Calculated properties

Within WC, Heusler LaCu₂In is found to have an average volume per atom of 19.3 A^3/atom. Measurements on it find a volume of 20.04 Å³/atom (diffraction).
TiTaO4 (space group R-3m) was studied in WC, where its magnetization M equals 0.16 Bohr magnetons per atom.
Within PBE, a freestanding sheet of WMoSe₃Te (uniaxial ΔL/L_0 = +0.75% along the in-plane direction orthogonal to a shortest lattice vector) is found to have a length of lattice vector a of 3.368 Å, a lattice parameter b of 5.882 Å, a ⟨d_NN⟩ of 2.577 Å, a distance between the outermost atomic planes of 3.549 Å, a smallest first-neighbour distance of tellurium of 2.716 Å and a longest Te–neighbour distance in the first coordination sphere of 2.732 Å.
Y3TlZnP4 (space group P-43m) (+0.8% biaxial strain in the (001) plane) was studied in PBE, where its density equals 3.983 g cm⁻³, its ⟨d_NN⟩ equals 2.644 Å, its smallest first-neighbour distance of zinc equals 2.496 Å, its longest Zn–neighbour distance in the first coordination sphere equals 2.496 Å and its lattice strain perpendicular to the (001) planes equals -0.792 %.